DFT results

crystal; symmetry; system; experimental value; method; remark; result
tetragonal CaBe2Ge2; P4/nmm; -; a = 4.02, c = 9.92 Å (diffraction), density 4.21 g/cm³ (CaBe2Ge2 type, X-ray diffraction); LDA; -; "lattice constant a 3.943 Å; lattice constant c 9.659 Å; density 4.497 g/cm³; mean distance to the nearest neighbour 2.439 Å"
monoclinic Hf3CN2; C2/m; (001) plane strained biaxially by -2%; -; PBEsol; -; volume 11.3 Å³/atom
orthorhombic Mg5ZnO6; Amm2; -; -; RPBE+D3; doubtful: it includes the strain energy of another functional's geometry; energy of formation -2.41 eV/atom
CrFeO3; R3c; -; -; SevenNet-0 (machine-learned potential); -; bulk modulus 151 GPa
cubic MoIrSi; F-43m; -; -; PET-OMat-S (machine-learned potential); -; "shear modulus (Hill average) 64.80 GPa; Young's modulus (Hill average) 177.3 GPa; elastic constant C11 285.6 GPa; elastic constant C12 193.3 GPa; elastic constant C44 81.34 GPa; Poisson's ratio (Hill average) 0.368"
tetragonal In2AlSbAs2; I-4m2; (001) plane strained biaxially by -1%; -; r²SCAN; -; computed band gap 0.27 eV
epsilon-LiV2O5; -; -; -; HSEsol; -; computed band gap 0.91 eV
CrSi2; P6422; +1.2% uniaxial strain along [0001]; unstrained CrSi2 (P6422): highest zone-centre phonon 456 cm⁻¹ (single crystal, 295 K, circularly polarised Raman); r²SCAN; without LO-TO splitting; top optical phonon 484 cm-1
In2SeS; P3m1; -; -; GW (G₀W₀@PBE); -; computed smallest direct gap 1.155 eV
V2Cd9Ga3; P-3m1; -; -; PBE; -; largest spin moment on one atom 0.000 μB
orthorhombic Cu3Mn; Pmmm; (001) plane strained biaxially by -1.5%; -; PBEsol; -; "longest distance from Mn to its first shell of neighbours 2.588 Å; strain normal to the (001) plane 1.218 %"
rhombohedral BP; R-3m; -; BP (F-43m): smallest direct gap 4.25 eV (film, photo- and electroreflectance); PBE+D3(BJ); -; computed smallest direct gap 2.450 eV
Sn2GeSiO8; Pmmm; -; -; HSE06@PBE; -; computed smallest direct gap 2.898 eV
tetragonal Mo3Ni2Si10; I4/mmm; -; -; PET-OMat-S (machine-learned potential); -; bulk modulus 162 GPa
monoclinic SnSi7C8; Pm; (001) plane strained biaxially by -0.75%; -; GFN1-xTB (tight binding); -; computed band gap 2.04 eV
ScSbSeTe2; -; atomically thin sheet, in-plane εxx = εyy = +1.2%; -; revTPSS; doubtful; ionization energy 5.83 eV
Heusler LiAg2In; -; -; -; PBE; -; "density of states within about 0.2 eV of the Fermi level 0.286 states/eV per atom; mean Fermi velocity 12.22 10⁵ m/s"
Mg4NAsCl2; I-4m2; -; -; r2SCAN+D3(BJ); -; mean electron mass 0.25 m_e
cubic SnSiO4; F-43m; -; -; PBE; -; energy of formation -1.93 eV/atom
GeBiInTe4; -; atomically thin sheet, in-plane εxx = εyy = -0.5%; -; GLLB-SC; -; computed smallest direct gap 1.139 eV
trigonal MgCdSTe; P3m1; biaxially strained by +3% in the (0001) plane, cell otherwise fixed; -; PBE; -; "mean distance to the nearest neighbour 2.617 Å; shortest distance from S to its first shell of neighbours 2.476 Å; longest distance from S to its first shell of neighbours 2.707 Å"
monoclinic Hf3ZrS6Se2; Pm; biaxially strained by +4.5% in the (001) plane, cell otherwise fixed; -; PBE+D3(BJ); -; computed smallest direct gap 0.910 eV
triclinic SbAsP2; P1; -; -; PBE+D3(BJ); -; "lattice constant a 3.732 Å; lattice constant b 4.186 Å; lattice constant c 5.766 Å; density 5.034 g/cm³; mean distance to the nearest neighbour 2.425 Å; shortest distance from Sb to its first shell of neighbours 2.575 Å"
trigonal LiGaS2; P-3m1; (0001) plane strained biaxially by -1.5%; -; PBEsol; without LO-TO splitting; top optical phonon 375 cm-1